| Formula | Space group | Case | Functional | Remark | Result | measured |
|---|---|---|---|---|---|---|
| V2MoRu | Fm-3m | on the lattice of Nb2MoRu | rSCAN | - | density of states within about 0.2 eV of the Fermi energy 0.587 states/eV per atom | - |
| Al5PBi2Sb2 | Imm2, No. 44 | - | r2SCANh | - | calculated band gap 1.26 eV | - |
| ZrSrN2 | R-3m, No. 166 | +2.4% biaxial strain in the (0001) plane | vdW-DF2 | - | volume per atom 16.2 Å³ per atom | - |
| full-Heusler Ru2TiSi | - | - | LAK | - | calculated band gap 0.26 eV | band gap 0.24 eV (polycrystal) |
| In2CO | P-4m2 | - | PBEsol | - | elastic stiffness constant C33 106.5 GPa; elastic stiffness constant C44 64.38 GPa; VRH Poisson's ratio 0.317; polycrystalline longitudinal sound velocity 5.074 km/s; aggregate shear-wave velocity VS 2.626 km/s; Debye temperature from elastic constants 346.4 K | - |
| LuCoIrGe2 | I-4m2 | - | r2SCAN-L | - | density of states within about 0.2 eV of the Fermi energy 0.422 states/eV per atom | - |
| RhMgLiH6 | F-43m, No. 216 | - | HSE06 | - | calculated band gap 3.78 eV | - |
| Al3In2As3P2 | R3m, No. 160 | - | RS-DDH | - | calculated band gap 2.06 eV | - |
| Pt2TaSSe5 | P3m1, No. 156 | at 3 GPa | rVV10 | - | lowest zone-center optical phonon frequency (negative if imaginary) 29.98 cm-1 | - |
| Rh2Sc2TeS | P-4m2, No. 115 | - | HSE12 | - | calculated band gap 0.63 eV | - |
| Rh2CoTi3 | P4/mmm, No. 123 | - | r2SCAN | doubtful; without LO-TO splitting | highest Γ-point phonon frequency 290 cm-1 | - |
| PtTaSi | Pnma, No. 62 | - | PBEsol | without LO-TO splitting | highest Γ-point phonon frequency 434 cm-1 | - |
| TlSbF6 | R-3m, No. 166 | +4.5% shear strain between [1-100] and [11-20] | DD-RSH-CAM | - | calculated Eg (direct) 8.127 eV | - |
| AgGaSeTe | Cc | at 3 GPa | HSE06 | - | lowest zone-center optical phonon frequency (negative if imaginary) 24.10 cm-1 | - |
| ordered Mg0.5Zn0.5O | I4_1/amd, No. 141 | -2.25% biaxial strain in the (001) plane, other dimensions held | SCAN | - | calculated Eg (direct) 4.125 eV | Mg0.5Zn0.5O (alloy, P63mc): band gap 4.5 eV (film) |
| Ni4CaAsP2 | P4/mmm, No. 123 | - | LDA | - | volume per atom 13.2 Å³ per atom | - |